Calculated properties

PdCo (space group P6̄m2, no. 187) was studied in r²SCAN, where its DOS near E_F (about ±0.4 eV) equals 0.850 states/eV per atom, its spin polarization around the Fermi energy equals -64.70 % and its maximum local spin moment equals 2.224 μB. As measured, Co0.5Pd0.5 (alloy, Fm-3m) has an ordered moment of 1.97 μB (for Co, magnetic diffuse neutron scattering).
the double perovskite CdBa₂TeO₆(110) surface (t_film = 11.8 Å) was studied in HSE, where its calculated min. direct gap equals 2.530 eV. Measurements on bulk CdBa2TeO6 (I4/m) find a band gap of 3.3 eV (powder, diffuse reflectance).
Within r²SCAN, the Mo₂C(010) surface (space group Pnnm, no. 58) (t_film = 10.4 Å) is found to have a surface energy per unit area of 3.11 J/m^2.
Within r2SCAN+rVV10, the (010) surface of LiC2HO2 (space group P-1) (4.7 Å film) (remark: doubtful: it includes the strain energy of another functional's geometry) is found to have a surface energy per unit area of 0.40 J/m^2.
Within r²SCAN, Ti2NbZn3 (space group P4/mmm) is found to have an a-axis length of 2.836 Å and a cell parameter along the c axis of 11.49 Å.
ordered In₀.₇₅Al₀.₂₅As (space group P3m1, no. 156) was studied in r2SCAN+rVV10, where its ΔH_f equals -0.40 eV/atom.
A Liᵢ× center in Pb₇S₂Se₂Te₃ (space group C2/m, no. 12) (calculated in a cell of 42 atoms) was studied in vdW-DF-cx (remark: doubtful), where its net spin magnetic moment per cell equals 0.002 μB and its maximum local spin moment equals 0.000 μB.
A Krᵢ× center in Zr₂S (space group P6₃/mmc, no. 194) (S-rich environment, 24 atoms per supercell) was studied in PET-OMat-S (machine-learned potential), where its energy of formation equals 2.96 eV.
Within AM05, a Co_{Al}× center (site 1 of 3) in Al₅Co₄Nb (space group P4/mmm, no. 123) (calculated in a cell of 40 atoms) is found to have a DOS near E_F (about ±0.4 eV) of 0.623 states/eV per atom, a spin polarization around the Fermi energy of -11.64 %, a net spin magnetic moment per cell of 3.406 μB and a maximum local spin moment of 1.624 μB.
A Ti_{La} center in AlLaB₂O₆ (space group R3̄, no. 148) (substitution level 1/4) was studied in GGA-PBEsol, where its net spin magnetic moment per cell equals 1 μB and its maximum local spin moment equals 0.829 μB.
RuMo₂Nb₃ (space group Cmmm, no. 65) was studied in GGA-PBEsol (remark: without LO-TO splitting), where its highest phonon wavenumber at q = 0 (without LO–TO splitting) equals 269 cm⁻¹.
the NbTiC(112̄0) surface (space group R3m, no. 160) (t_film = 4.6 Å) was studied in HSE, where its calculated bandgap equals 0.00 eV.
A (010)-oriented film of CuSr₂Ge₂ (approximately 9 Å thick, indexed in the ordered unit cell, with La on the outermost Sr sites) was studied in GGA-PBEsol, where its mean nearest-neighbour distance equals 2.662 Å, its height difference Δz between the highest and lowest atoms equals 6.751 Å and its shortest interatomic distance between a substituted site and the remainder of the film equals 2.985 Å.
Within r²SCAN, CdZn₂S₂Se (space group Cmc2₁, no. 36) is found to have a median energy of optical transitions of 6.278 eV.
the BiSr₂I(112̄0) surface (space group R3̄m, no. 166) (t_film = 7.3 Å) was studied in GGA-PBEsol, where its electron affinity equals 3.18 eV.
Within r²SCAN, Ni substituting for In in K2NaInBr4 (space group P2/m) (1 in 4) is found to have a net spin magnetic moment per cell of 1 μB and a maximum local spin moment of 0.949 μB.
Within PET-OMat-S (machine-learned potential), ordered PbSnSe₀.₅Te₁.₅ (space group R3̄m, no. 166) (remark: without LO-TO splitting) is found to have a highest phonon wavenumber at q = 0 (without LO–TO splitting) of 135 cm⁻¹.
A Zn_{Mg}× center in ordered Mg₀.₂₅Cd₀.₅Zn₀.₂₅Se (space group Pm, no. 6) (relative to the pure elements, supercell of 32 atoms) was studied in BLYP+D3(BJ) (remark: doubtful: it includes the strain energy of another functional's geometry), where its energy of formation equals 1.67 eV.
An In_{Y}× center in InScYN₃ (space group P2/m, no. 10) (calculated in a cell of 24 atoms) was studied in r2SCAN+D3(BJ), where its calculated width of the largest electronic gap close to E_F equals 1.761 eV and its calculated energy separation between the highest filled and lowest empty states equals 1.761 eV.
Within GGA-PBEsol, Sn₄Ti₆Hf (space group R3̄m, no. 166) is found to have a ΔH_f of -0.43 eV/atom.
Within MACE-MPA-0 (machine-learned potential), the (101) surface of Ta4NiP (space group P4/mcc) (5.7 Å film) is found to have a surface energy per unit area of 2.30 J/m^2.
A V_{Pt}× center (site 2 of 3) in AlPt₅ (space group P4/mmm, no. 123) (calculated in a cell of 54 atoms) was studied in r²SCAN, where its DOS near E_F (about ±0.4 eV) equals 0.922 states/eV per atom.
A V_{Se}× center (site 2 of 2) in CrRbSe₂ (space group R3m, no. 160) (relative to the pure elements, supercell of 28 atoms) was studied in r²SCAN, where its energy of formation equals 3.04 eV.
ordered Zr₂.₅Ti₀.₅TaN (space group I4/mmm, no. 139) was studied in SevenNet-l3i5 (machine-learned potential), where its ΔH_f equals -0.56 eV/atom.
Within GGA-PBEsol, a Hᵢ× center in Cu₂UP₂O₁₀ (space group C2/m, no. 12) (relative to the pure elements, supercell of 30 atoms) is found to have an energy of formation of -0.90 eV.
MnZrSr₂O₆ (space group Fm3̄m, no. 225) was studied in HLE16 (remark: not the ground state), where its maximum local spin moment equals 3.284 μB.
ZrNa₂TeO₆ (space group R3̄, no. 148) was studied in r²SCAN, where its median energy of optical transitions equals 9.548 eV.
A (101)-oriented film of Au₄Rh (t_film ≈ 10 Å, surface ∥ parent {531}_cubic, outermost Au → Pt) was studied in GGA-PBEsol, where its mean nearest-neighbour distance equals 2.689 Å, its height difference Δz between the highest and lowest atoms equals 8.877 Å and its shortest interatomic distance between a substituted site and the remainder of the film equals 2.604 Å.
A Sn_{Al} center in MoSi2-type AlAu₂ (substitution level 1/16) was studied in rev-vdW-DF2, where its DOS near E_F (about ±0.4 eV) equals 0.244 states/eV per atom.
A Caᵢ× center in Sn₃GaPt₄Ca₂ (space group P4̄m2, no. 115) (relative to the pure elements, supercell of 30 atoms) was studied in PET-OMat-S (machine-learned potential), where its energy of formation equals 0.99 eV.
Within M06-SX, wolframite-type MoNiO₄ (remark: not the ground state) is found to have a calculated width of the largest electronic gap close to E_F of 3.537 eV, a calculated energy separation between the highest filled and lowest empty states of 3.537 eV and a maximum local spin moment of 1.751 μB. When it is measured, the band gap is 1.7 eV (polycrystal, 295 K, optical reflectance edge). When MoNiO4 (C2/m) is measured, the ordered moment is 1.62 μB (for Ni, 1.5 K, neutron powder diffraction).
Within HLE16, the (010) surface of CuAlSSe (space group Cc) (11.5 Å film) is found to have an electron affinity of 4.44 eV.